When Sb<sub>Se</sub> (site 1 of 3) in Hf<sub>2</sub>SSe<sub>3</sub> [Pm, #6] (1/12 substitution) is calculated with r²SCAN+D3(BJ), the substitutional energy is 3.09 eV.

When the (11-20) face of AlN<sub>4</sub>Sc<sub>3</sub> [R-3m, #166] (slab thickness = 7.8 Å) is calculated with SCAN (remark: doubtful: it includes the strain energy of another functional's geometry), the surface energy σ is 2.94 J/m^2.

When V<sub>Ge</sub><sup>0</sup> (next to 2 Ge, 3 Si and 5 W) in GeSiW [Cm, #8] (36-atom cell, chemical potentials of the pure elements) is calculated with PET-MAD-S 1.6 (machine-learned potential), the E<sub>f</sub> is 1.05 eV.

We ran optB86b-vdW on Nb<sub>Li</sub><sup>0</sup> (site 2 of 2) in Li<sub>2</sub>NbS<sub>6</sub>Ta [R3, #146] (simulation box of 30 atoms) (remark: doubtful) and found that its net spin magnetization integrated over the cell is 0.448 μ_B and its maximum site-projected spin moment is 0.175 μ_B.

Experimentally, NbO2 (I41/a) has a formation enthalpy of -799.3 kJ/mol (298 K). We ran MACE-MPA-0 (machine-learned potential) on niobium dioxide [P6<sub>3</sub>/mmc, #194] (remark: doubtful: it includes the strain energy of another functional's geometry) and found that its enthalpy of formation is -2.28 eV/atom.

In the lab, BP (F-43m) shows a smallest direct gap of 4.25 eV (film, photo- and electroreflectance). When zinc-blende BP [F-43m] is calculated with HSE06@PBE, the calculated E<sub>g</sub>^dir is 4.296 eV.

When C<sub>2</sub>Hf<sub>5</sub>N<sub>3</sub> [R-3m, #166] is calculated with PET-OMAD-S (machine-learned potential), the C<sub>44</sub> is 192.9 GPa.

We ran SevenNet-0 (machine-learned potential) on Sn substituting for Ga in Ru3Ga [P63/mmc] (1 in 6) and found that its substitutional energy is 0.66 eV.